Calculated properties

| compound | symmetry | functional | shear elastic modulus [GPa] | Young's modulus [GPa] | Poisson's ratio ν | D_calc [g/cm³] | bulk modulus [GPa] | universal anisotropy | experiment |
|---|---|---|---|---|---|---|---|---|---|
| monoclinic TlCu3Se2 | C2/m, No. 12 | r2SCAN | 16.3 | 43.7 | 0.34 | 7.78 | 44.9 | 1.1 | - |
| tetragonal Zr4RuRh3 | P4/mmm, No. 123 | r2SCAN | 34.8 | 98.0 | 0.41 | 9.16 | 179 | 1.3 | - |
| tetragonal AgAlSe2 | P42/m, No. 84 | r2SCAN+rVV10 | 6.5 | 17.1 | 0.31 | 4.31 | 14.6 | 2.8 | AgAlSe2 (chalcopyrite, I-42d): density 5.07 g/cm³ (X-ray) |
| hexagonal Mg4Rh2GeSi | P-6m2, No. 187 | r2SCAN | 61.5 | 153 | 0.24 | 4.93 | 91.3 | 0.31 | - |
| monoclinic Y4GaSe2S | P2/m, No. 10 | r2SCAN | 45.4 | 113 | 0.25 | 5.35 | 74.9 | 1.1 | - |
| trigonal Y2VGa6 | P-3m1, No. 164 | r2SCAN | 47.4 | 120 | 0.27 | 6.41 | 86.4 | 0.07 | - |
| tetragonal MgTaPt6 | P4/mmm, No. 123 | r2SCAN | 104 | 272 | 0.31 | 18.6 | 238 | 0.34 | - |
| orthorhombic Cr2FeIrN | Pmm2, No. 25 | r2SCAN | 109 | 274 | 0.26 | 10.4 | 189 | 0.13 | - |
| monoclinic Ni2Al5 | C2/c, No. 15 | r2SCAN | 57.2 | 148 | 0.29 | 4.23 | 118 | 0.66 | - |
| Ba4Cr2TaS9 | P321 | r2SCAN | 30.4 | 76.8 | 0.26 | 4.82 | 52.9 | 0.19 | - |
| orthorhombic TiGeSi | Fdd2, No. 43 | r2SCAN | 106 | 253 | 0.19 | 5.53 | 132 | 0.31 | - |
| tetragonal LaMg8Ir4 | I4/mmm, No. 139 | r2SCAN | 35.9 | 95.9 | 0.33 | 7.61 | 96.1 | 1.2 | - |
| Mo5SiB2 | I4/mcm | r2SCAN | 155 | 394 | 0.27 | 8.74 | 284 | 0.11 | shear modulus 151 GPa (single crystal, isotropic average of single-crystal elastic constants), Young's modulus 383 GPa (single crystal, isotropic average of single-crystal elastic constants), Poisson's ratio 0.27 (single crystal, isotropic average of single-crystal elastic constants), density 8.8 g/cm³ (T2, tetragonal D8), bulk modulus 277 GPa (single crystal, isotropic average of single-crystal elastic constants) |
| orthorhombic Mg14ZnCrO16 | Pmmm, No. 47 | r2SCAN+U | 120 | 291 | 0.21 | 3.93 | 167 | 0.25 | - |
| Hf2VTe4 | C2/m | r2SCAN+rVV10 | 41.2 | 101 | 0.22 | 8.50 | 60.6 | 0.51 | - |
| monoclinic BaAl2P2 | P21/c, No. 14 | r2SCAN | 31.5 | 77.9 | 0.24 | 3.45 | 48.7 | 0.70 | - |
| monoclinic Ba3Hf2VO9 | C2/m, No. 12 | r2SCAN+U | 107 | 265 | 0.24 | 7.74 | 166 | 0.02 | - |
| orthorhombic LaCu2AsN | Cmcm, No. 63 | r2SCAN | 60.8 | 156 | 0.28 | 7.55 | 119 | 0.14 | - |
| BaPdIn | C2/m | r2SCAN | 16.2 | 41.6 | 0.29 | 6.74 | 30.9 | 2.0 | - |
| HfZrTi2N4 | P2/m | r2SCAN | 174 | 429 | 0.24 | 8.18 | 272 | 0.19 | - |
| AgAlO2 | Pna21 | r2SCAN | 32.0 | 88.3 | 0.38 | 5.44 | 119 | 0.21 | - |
| Ba3Pd8Pt | R-3m | r2SCAN | 30.5 | 82.9 | 0.36 | 9.92 | 98.5 | 0.41 | - |
| monoclinic Ag2GeTe3 | Cc, No. 9 | r2SCAN+rVV10 | 12.0 | 32.3 | 0.35 | 6.09 | 32.7 | 2.6 | - |
| hexagonal HfS | P63/mmc, No. 194 | r2SCAN | 97.2 | 242 | 0.25 | 10.3 | 158 | 1.2 | - |